[HSE06+D3(BJ)] Li2Al2Se3Te (Pm), on the lattice of In2Al2Se3Te: computed min. direct gap = 1.861 eV
[DFT (PBEsol)] KRuF6 (R-3, rhombohedral): directional harmonic mean hole mass ⟨1/mh*⟩⁻¹ = 5.526 m₀, largest on-site spin moment = 2.085 μB, optical transition energy (median) = 7.634 eV
[PBEsol+SOC] TlSbF6 (R-3, rhombohedral), on the lattice of TlUF6: directional harmonic mean hole mass ⟨1/mh*⟩⁻¹ = 2.816 m₀
[rVV10] AuAlTeSe (P4mm, tetragonal), at 4 GPa: computed band gap Eg = 0.00 eV
[DFT (PBEsol)] CaTcF6 (R-3), -2% biaxial strain in the (0001) plane (remark: doubtful: the average over energy may be far from the value at the Fermi level itself, and can even change the other way): density of states within about 0.2 eV of the Fermi energy = 1.867 states/eV per atom
[DFT (PBEsol)] Ag3Ru4 (R-3m, rhombohedral), +2% biaxial strain in the (0001) plane: density of states within about 0.2 eV of the Fermi energy = 0.989 states/eV per atom, energy relative to the unstrained structure = 15.95 meV/atom, mean in-plane stress (negative in compression) = 8.561 GPa
[DFT (PBEsol)] CrNiSi (Pnma, orthorhombic), spins up-up-down-down: computed band gap Eg = 0.00 eV
[r2SCAN meta-GGA] RuCo3Ni3 (R3m, rhombohedral), +0.75% biaxial strain in the (0001) plane (remark: doubtful: the average over energy may be far from the value at the Fermi level itself, and can even change the other way): density of states within about 0.2 eV of the Fermi energy = 1.125 states/eV per atom
[PBEsol+DMFT] ordered MnSi0.5Ge0.5 (P2_1, monoclinic), +1.6% biaxial strain in the (001) plane, other dimensions held: largest lasting magnetic moment of any d shell in the paramagnetic regime = 0.986 μB, maximum short-time (τ = 0) d-shell moment = 2.131 μB, quasiparticle mass enhancement = 2.187
[CHGNet 0.3.0 (machine-learned potential)] ordered PtSe0.125S0.875 (P1, triclinic): mean atomic volume = 17.9 Å3/atom
[MACE-MPA-0 (machine-learned potential)] Cs2Te3 (Cmc2_1, orthorhombic): mean atomic volume = 49.6 Å3/atom
[DFT (PBEsol)] Nb2Fe3Co (P6_3/mmc, hexagonal), at 4 GPa: net magnetic moment μ = 0.35 μB per atom
[r2SCAN meta-GGA] BaLaNiRuO6 (I-4, tetragonal): computed band gap Eg = 0.87 eV
[MACE-MPA-0 (machine-learned potential)] Mo4GaGeC2 (P-6m2, hexagonal) (remark: without LO-TO splitting): maximum zone-center phonon frequency (no LO-TO splitting) = 382 1/cm
[vdW-DF-cx] Sr2SnSb2 (Cmc21), on the lattice of Sr2ZnSb2: computed band gap Eg = 0.00 eV
[evGW@r2SCAN] monoclinic Ag2CO3, -1% uniaxial strain along [001]: computed min. direct gap = 3.582 eV
[DFT (PBEsol)] ε-NbN (P63/mmc), at 1.5 GPa, started as P63/mmc: density of states within about 0.2 eV of the Fermi energy = 0.562 states/eV per atom
[DFT (PBEsol)] Y2ScTiO6 (R-3): optical reflectivity at a wavelength of 589 nm = 12.42 %, refractive index at 589 nm = 2.075, extinction coefficient at 589 nm = 0.148, refractive index at 193 nm = 2.610, extinction coefficient at 193 nm = 1.118
[DFT-LDA] MnCo2Pt5 (Cmmm): net magnetic moment μ = 1.00 μB per atom
[SG4] InAlPSb (P2_1/m, monoclinic) (remark: doubtful: it includes the strain energy of another functional's geometry): E_f = -0.09 eV/atom
[rev-vdW-DF2] Pb2S3 (R-3): mean atomic volume = 27.3 Å3/atom
[PET-OMat-S (machine-learned potential)] CrFe2Ni5 (I4/mmm, tetragonal): C44 = 129.7 GPa, Poisson's ratio (Hill) = 0.272, polycrystalline longitudinal sound velocity = 5.896 km s⁻¹, isotropic aggregate VS = 3.302 km s⁻¹, θD^el = 489.3 K
[HSE06 hybrid DFT] CdSnMg2Te4 (I-4, tetragonal): E_onset (α = 10 μm⁻¹) = 2.071 eV, optical reflectivity at a wavelength of 589 nm = 36.19 %, refractive index at 589 nm = 3.908, extinction coefficient at 589 nm = 0.638, refractive index at 193 nm = 1.449, extinction coefficient at 193 nm = 2.208
[DFT (PBEsol)] WCoNi6 (Fmmm, orthorhombic): mean atomic volume = 10.9 Å3/atom
[PBEsol+DMFT] MnPdNi (C2/m), at 2.5 GPa: largest lasting magnetic moment of any d shell in the paramagnetic regime = 3.794 μB, maximum short-time (τ = 0) d-shell moment = 3.906 μB
[r2SCAN+D3(BJ)] P (Pa-3, cubic), at 1.5 GPa: computed band gap Eg = 0.00 eV [measured: P (black phosphorus (orthorhombic), Cmce) at ambient pressure: band gap = 0.33 eV (4.4 K, scanning tunneling spectroscopy)]
[DFT (PBEsol)] stannite Cu2CdSiTe4 (I-42m, tetragonal), +2.4% biaxial strain in the (110) plane (remark: doubtful: the gap is so narrow that the bands may be crossed or inverted): computed band gap Eg = 0.11 eV
[DFT (PBEsol)] CaNi3Si2 (P6/mmm): E_f = -0.65 eV/atom
[optB86b-vdW] TiZrCN (P4mm): E_f = -1.43 eV/atom
[r2SCAN meta-GGA] ScCoC (P4_2/mmc, tetragonal), spins alternating (001) planes (remark: doubtful): net magnetic moment μ = 0.00 μB per atom
[DFT (PBEsol)] Sc3BiN2 (P6_3/mmc, hexagonal), on the lattice of Sc3InN2: density of states within about 0.4 eV of the Fermi energy = 0.370 states/eV per atom
[LDA+SOC] CoRhPtNi (Pmmm, orthorhombic): density of states within about 0.2 eV of the Fermi energy = 1.593 states/eV per atom, largest on-site spin moment = 1.579 μB, maximum absolute m_orb over all atomic sites = 0.094 μB